Simulation summary

Q: What does DFT (PBEsol) give for Sn4S3Se (Cmmm) (+1.5% biaxial strain in the (001) plane)?
A: The strain energy per atom is 3.549 meV/atom and the mean in-plane stress σ$_{∥}$ (positive = tensile) is 1.567 GPa.

Task: estimate the DFT (r2SCAN) result for tin monocarbide (SnC) (#186).
Answer: calculated band gap 1.03 eV

Q: What does DFT (PBE) give for C2 Ta1 V1 (#166) (+3% (10-10) biaxial strain, out-of-plane dimension fixed) (remark: doubtful)?
A: The strain energy per atom is 37.79 meV/atom.

Task: estimate the DFT (LDA) result for Co7 Cu1 (#123) (remark: doubtful: it includes the strain energy of another functional's geometry).
Answer: E$_{form}$ 0.09 eV/atom

Task: estimate the revPBE result for w-boron nitride (#186) (+1.6% (10-10) biaxial strain, out-of-plane dimension fixed).
Answer: strain energy per atom 9.662 meV/atom and mean in-plane stress σ$_{∥}$ (positive = tensile) 15.43 GPa

Task: estimate the DFT (LDA) result for Ge5 S1 Se1 Te3 (#8) (+1% uniaxial deformation along [010]).
Answer: strain energy per atom 0.619 meV/atom and uniaxial tensile stress (negative in compression) 0.839 GPa

Q: What does DFT (r2SCAN) give for Fe1 Sb1 V1 (#216)?
A: The average volume per atom is 15.9 Å^3/atom.

Task: estimate the MACE-MPA-0 (machine-learned potential) result for C3 Hf1 V1 W1 (#164) (at p = 5 GPa).
Answer: lowest Γ-point phonon frequency excluding acoustic modes (imaginary reported as negative) 62.94 cm-1

Q: What does DFT (PBEsol) give for O2 Sn1 Te1 Ti1 (#25) (at p = 5 GPa)?
A: The average volume per atom is 17.5 Å^3/atom.

Q: What does PBE+D3(BJ) give for Re2 Se7 Te1 Ti2 (#6)?
A: The density is 7.681 g/cm³, the average nearest-neighbor distance ⟨d$_{NN}$⟩ is 2.541 Å, the lattice parameter along the a axis is 6.013 Å, the length of lattice vector b is 3.287 Å, the c is 12.56 Å and the β angle of the conventional unit cell is 90.17 degrees.

Q: What does PBE+D3(BJ) give for SbVSe4 (P-6m2) (-1% biaxial strain in the (0001) plane)?
A: The (0001) out-of-plane strain is 0.646 %.

Task: estimate the DFT (PBE) result for zinc metasilicate ilmenite.
Answer: average volume per atom 9.3 Å^3/atom
When ZnSiO3 (C2/c) is measured, the volume is 11.05 Å³/atom (diffraction).

Q: What does PBE+D3(BJ) give for Ga1 K3 Se3 (#14)?
A: The calculated lowest direct band-gap energy E$_{dir}$ is 2.185 eV.

Q: What does PBE+U give for ZnVFeO4 (Cmcm)?
A: The maximum spin magnetic moment on a single atom is 3.750 μ_B.

Task: estimate the PET-OMat-S (machine-learned potential) result for C4 Nb1 Ta3 (#25).
Answer: E$_{form}$ -0.21 eV/atom

Q: What does PBE+D3 give for Al2 Ba2 Hg1 O6 (#166)?
A: The calculated band gap is 1.02 eV.